First-principles data

- HfS6Zr2 [R-3]: HSE06+D3 volume 23.0 Å³ per atom
- HgMg2S4Zn [P3m1]: PBEsol mean electron effective mass 0.17 electron masses
- CoHf2IrSi4Zr2 [C222], on the lattice of Zr2Ta2CoIrSi4: HSE12s net magnetic moment 0.18 μB per atom
- InTe [P-6m2]: r2SCANh computed band gap 1.16 eV [observed: InTe (I4/mcm): band gap = 0.22 eV (polycrystal, optical absorption)]
- Co2NiRuSi8 [P4/mmm]: LDA (remark: doubtful) density of states within about 0.4 eV of the Fermi level 0.354 states/eV per atom
- BaP [C2/m]: PBEsol volume 29.7 Å³ per atom
- As4Hf3ScTi4 [I4mm]: MACE-MPA-0 (machine-learned potential) formation energy -0.93 eV per atom
- AlTa2 [P63/mmc]: PET-OMat-S (machine-learned potential) lowest optical phonon at the zone centre (negative if imaginary) 22.66 cm⁻¹
- Ag2Ga4HgY2Zn [C222]: rVV10+U volume 20.4 Å³ per atom
- InIrZnZr [F-43m], -1% uniaxial strain along [110]: AM05 density of states within about 0.2 eV of the Fermi level 0.212 states/eV per atom, mean Fermi velocity 2.622 10⁵ m/s
- La6MnN2Zn [I4/mmm]: LDA density of states within about 0.2 eV of the Fermi level 0.996 states/eV per atom, spin polarisation near the Fermi level -9.42 %, largest spin moment on one atom 3.489 μB
- As2GeMg [I-42d], at 1.5 GPa: Hartree-Fock+SOC computed band gap 6.94 eV
- Cd2Mg3S2Te3 [R3m], +1% biaxial strain in the (0001) plane: rSCAN energy relative to the unstrained cell 1.314 meV/atom, mean in-plane stress, positive in tension 0.790 GPa
- CdSnSrZn2 [Imm2]: PET-MAD-S 1.6 (machine-learned potential) (remark: without LO-TO splitting) highest zone-center phonon frequency 188 cm⁻¹
- I2K [C2/m]: PET-OMAD-S (machine-learned potential) formation energy -1.11 eV per atom
- ordered Mg0.25Cd0.75S [R3m], -4.5% biaxial strain in the (10-10) plane: HSE06 volume 23.7 Å³ per atom
- Cs2F6GaRb [R-3]: r2SCAN (remark: doubtful) computed band gap 7.20 eV
- Sc2CuAuC [P4/mmm], at 4 GPa: MS-PBEl volume 15.4 Å³ per atom
- ZrTe [P-6m2]: GAM volume 23.8 Å³ per atom [observed: volume = 23.68 Å³/atom (diffraction)]
- GeSi2 [P-3m1], at 0.5 GPa: PET-OMat-S (machine-learned potential) volume 21.3 Å³ per atom
- zinc-blende InP [F-43m], +2% biaxial strain in the (110) plane: HSE06 (remark: without LO-TO splitting) highest zone-center phonon frequency 293 cm⁻¹ [observed: unstrained InP (zinc blende, F-43m): highest zone-centre phonon = 305 cm⁻¹ (single crystal, 300 K, Raman scattering)]
- ordered NiTe0.25S0.75 [Pm], +1.5% uniaxial strain along [100], other dimensions held: HSE06 density of states within about 0.2 eV of the Fermi level 0.506 states/eV per atom
- NaSbTe2Zr2 [R-3m]: TPSS density of states within about 0.2 eV of the Fermi level 0.374 states/eV per atom
- ordered MoGe0.5Si1.5 [P4/nmm]: PBEsol density of states within about 0.4 eV of the Fermi level 0.145 states/eV per atom, shear modulus (Hill average) 181.4 GPa, Young's modulus (Hill average) 422.2 GPa, elastic constant C11 453.8 GPa, elastic constant C12 61.45 GPa, elastic constant C13 93.78 GPa
- MoSi2Ti [Immm]: HSE12+SOC computed band gap 0.00 eV
- K2AuAs [Cmcm]: r2SCAN mean electron effective mass 0.32 electron masses
- Br2IRb [P63/mmc]: r2SCAN (remark: doubtful) hole mass (harmonic mean over directions) 2.108 m_e
- SnTi6Zn [Pm-3]: SCAN density of states within about 0.2 eV of the Fermi level 1.108 states/eV per atom
- CsKNa2Se2 [P4mm]: PBEsol (remark: doubtful: two programs disagree under PBEsol; without LO-TO splitting) highest zone-center phonon frequency 208 cm⁻¹
- CsO [Cmce]: DD-r2SCANH+SOC computed band gap 4.83 eV
- brownmillerite In2O5Sr2 [Ima2], -2.4% biaxial strain in the (100) plane: MACE-MPA-0 (machine-learned potential) energy relative to the unstrained cell 8.729 meV/atom, mean in-plane stress, positive in tension -3.664 GPa
- 2H-BaNiO3 [P63/mmc]: HSE06 computed band gap 3.25 eV